First-principles data

r²SCAN gives Aurivillius-phase Bi$_2$W$_2$O$_9$ [Pbcn] a rms displacement along one axis at 0 K (Bi) of 0.032 Å, a rms displacement along one axis at 0 K (W) of 0.027 Å and a rms displacement along one axis at 0 K (O) of 0.058 Å.
r²SCAN + spin-orbit coupling gives Cu2HgSnTe2Se2 [C2, no. 5] (remark: The undoped crystal's own electrons and holes change the coefficient by 10 μV/K or more up to 10¹⁹ per cm³ at 300 K, up to 10²⁰ at 600 K and up to 10²⁰ at 900 K, and the second set's often at heavier doping and lower temperature too. Those values, of which some even have their sign reversed, hang on the overlap, and on giving electrons and holes the same relaxation time. r2SCAN can close a real gap. HSE06 gives these bands a gap of 0.27 eV) a undoped Seebeck coefficient (300 K) of -67 μV/K, a undoped Seebeck coefficient (600 K) of -69 μV/K and a undoped Seebeck coefficient (900 K) of -61 μV/K.
r²SCAN+rVV10 gives Cs$_2$Ga$_2$As$_2$O [C2/m] a rms displacement along one axis at 0 K (Cs) of 0.046 Å, a rms displacement along one axis at 0 K (Ga) of 0.042 Å, a rms displacement along one axis at 0 K (As) of 0.043 Å and a rms displacement along one axis at 0 K (O) of 0.073 Å.
r²SCAN predicts that chalcopyrite ZnGeAs$_2$ (calculated at 300 K) has a frequency below which heat is carried (50%) of 46 cm-1 and a frequency below which heat is carried (90%) of 111 cm-1.
r²SCAN+rVV10 predicts that In$_2$HfF$_6$ [P-3m1] (remark: without LO-TO splitting) has a highest zone-center phonon of 583 cm-1.
HSE06 + spin-orbit coupling predicts that free holes in marcasite-type RuSb$_2$ has a Seebeck coefficient at 900 K (doping 1e+18 per cm³) of 179 μV/K, a Seebeck coefficient at 900 K (doping 1e+19 per cm³) of 370 μV/K, a Seebeck coefficient at 900 K (doping 1e+20 per cm³) of 308 μV/K and a Seebeck coefficient at 900 K (doping 1e+21 per cm³) of 152 μV/K.
r²SCAN gives half-Heusler LiAlGe (calculated at 600 K) a cubic forces at classical thermal displacements percent of harmonic of 27, a four phonon percent of heat carrying phonons scattering of 9 and a tunnelling percent of conductivity of 2.
r²SCAN gives Li5BiO5 [C2/m] a strongest infrared line of 568 cm-1, a strongest infrared line's intensity of 954 km/mol, a total infrared intensity of 6660 km/mol and a highest polar longitudinal frequency of 751 cm-1.
r²SCAN predicts that BaCu$_3$V$_2$O$_8$(OH)$_2$ [C2/m] has a magnetic moment of 0.00 μB/atom.
r²SCAN+rVV10 gives gamma-AgI (remark: without LO-TO splitting) a highest zone-center phonon of 104 cm-1. As measured, AgI (P63mc) has a highest zone-centre phonon of 112 cm⁻¹ (nanostructure, Raman scattering).
r²SCAN gives TiO$_2$-II an energy above hull of 8 meV/atom, a cohesive energy of 6.77 eV/atom and a density of 4.33 g/cm³. Measurements on TiO2 (Pbcn) find a density of 4350 kg/m³ (α-PbO2 type, theoretical density from unit cell). Measurements on TiO2 (phase not stated) find a cohesive energy of 1913 kJ/mol (standard enthalpy of atomisation at 298 K).
HSE06 + spin-orbit coupling predicts that electrons in the conduction band of SiTe [Cm] has a Seebeck coefficient at 900 K (doping 1e+18 per cm³) of -489 μV/K, a Seebeck coefficient at 900 K (doping 1e+19 per cm³) of -470 μV/K, a Seebeck coefficient at 900 K (doping 1e+20 per cm³) of -280 μV/K and a Seebeck coefficient at 900 K (doping 1e+21 per cm³) of -110 μV/K.
r²SCAN+U+rVV10 predicts that Cs3V2Br9 [P63/mmc] (at 300 K) has a median free path (heat carriers) of 8.9 nm, a median speed (heat carriers) of 1.3 km/s and a median lifetime (heat carriers) of 5.8 ps.
HSE06 + spin-orbit coupling predicts that electrons in the conduction band of NbRhGe [Pnma] has a highest power factor over relaxation time (300 K) of 1.2 ×10¹⁰ W/(m K² s), a highest power factor over relaxation time (600 K) of 1.4 ×10¹⁰ W/(m K² s) and a highest power factor over relaxation time (900 K) of 0.94 ×10¹⁰ W/(m K² s).
r²SCAN gives SnB$_5$O$_7$F$_3$ [Cmc2$_1$] (remark: without LO-TO splitting) a highest zone-center phonon of 1477 cm-1.
r²SCAN+rVV10 predicts that BaAl$_2$Se$_2$S$_2$ [Cccm] has a vibrational free energy (50 K) of 39 meV/atom, a vibrational free energy (100 K) of 35 meV/atom, a vibrational free energy (200 K) of 17 meV/atom, a vibrational free energy (298 K) of -11 meV/atom, a vibrational free energy (600 K) of -138 meV/atom and a vibrational free energy (1000 K) of -364 meV/atom.
r²SCAN + spin-orbit coupling predicts that electrons in the conduction band of Cd$_2$Sn$_2$Sb$_3$P [C2] (remark: The undoped crystal's own electrons and holes change the coefficient by 10 μV/K or more up to 10¹⁸ per cm³ at 600 K and up to 10¹⁹ at 900 K, and the second set's often at heavier doping and lower temperature too. Those values hang on the gap, and on giving electrons and holes the same relaxation time. r2SCAN usually makes a gap too narrow. HSE06 gives these bands a gap of 0.26 eV) has a highest power factor over relaxation time (300 K) of 3.3 ×10¹⁰ W/(m K² s), a highest power factor over relaxation time (600 K) of 15 ×10¹⁰ W/(m K² s) and a highest power factor over relaxation time (900 K) of 35 ×10¹⁰ W/(m K² s).
r²SCAN predicts that Mg$_3$RuO$_6$ [R-3] (remark: without LO-TO splitting) has a highest zone-center phonon of 763 cm-1.
r²SCAN + spin-orbit coupling gives free holes in Hf$_2$N$_2$S [Immm] a Seebeck coefficient at 900 K (doping 1e+18 per cm³) of 627 μV/K, a Seebeck coefficient at 900 K (doping 1e+19 per cm³) of 429 μV/K, a Seebeck coefficient at 900 K (doping 1e+20 per cm³) of 235 μV/K and a Seebeck coefficient at 900 K (doping 1e+21 per cm³) of 71 μV/K.
r²SCAN gives Cu$_6$GeMoS$_8$ [P6$_3$mc] (calculated at 300 K) a frequency below which heat is carried in 100 nm grains (50%) of 45 cm-1 and a frequency below which heat is carried in 100 nm grains (90%) of 68 cm-1.
r²SCAN gives Cu$_2$HgSiSeS$_3$ [Cm] an energy above hull of 30 meV/atom, a cohesive energy of 3.49 eV/atom, a density of 5.51 g/cm³ and a formation energy with spin-orbit coupling of -0.458 eV/atom.
r²SCAN+rVV10 gives Sr$_3$Si$_2$P$_4$ [C2/c] a formation energy of -1.04 eV/atom.
r²SCAN predicts that TiO(SO4)·H2O [P212121] has a mean phonon frequency (Ti) of 324 cm-1, a mean phonon frequency (H) of 1658 cm-1, a mean phonon frequency (S) of 684 cm-1 and a mean phonon frequency (O) of 478 cm-1.
HSE06 + spin-orbit coupling gives free holes in BeGeAsP [Cc] a Seebeck coefficient at 900 K (doping 1e+18 per cm³) of 621 μV/K, a Seebeck coefficient at 900 K (doping 1e+19 per cm³) of 425 μV/K, a Seebeck coefficient at 900 K (doping 1e+20 per cm³) of 242 μV/K and a Seebeck coefficient at 900 K (doping 1e+21 per cm³) of 101 μV/K.
r²SCAN gives ZnAl$_2$Se$_3$S [P1] a vibrational free energy (50 K) of 39 meV/atom, a vibrational free energy (100 K) of 36 meV/atom, a vibrational free energy (200 K) of 19 meV/atom, a vibrational free energy (298 K) of -8 meV/atom, a vibrational free energy (600 K) of -131 meV/atom and a vibrational free energy (1000 K) of -353 meV/atom.
r²SCAN predicts that Cu2MgO4 [I41/amd] (at 300 K) has a median speed (heat carriers along the best direction) of 3.4 km/s and a median lifetime (heat carriers along the best direction) of 10 ps.
r²SCAN and r²SCAN+rVV10 gives Ba$_2$P$_2$Se$_6$ [P2$_1$/c] a highest polar longitudinal frequency of 478 cm-1.
r²SCAN predicts that AgIn$_5$O$_8$ [F-43m] has a rms displacement along one axis at 298 K (Ag) of 0.130 Å, a rms displacement along one axis at 298 K (In) of 0.084 Å and a rms displacement along one axis at 298 K (O) of 0.090 Å.
r²SCAN+rVV10 gives ZrTe$_5$ [Cm] a volume of 32.7 Å³/atom.
r²SCAN gives Mg$_4$Rh$_7$As$_6$ [Im-3m] a highest phonon energy of 35 meV.
r²SCAN+U and HSE06 predicts that Ba$_2$YMoO$_6$ [C2/m] has a static dielectric constant of 35.2.
r²SCAN predicts that SrCaAg$_2$As$_2$ [P-3m1] (remark: without LO-TO splitting) has a highest zone-center phonon of 207 cm-1.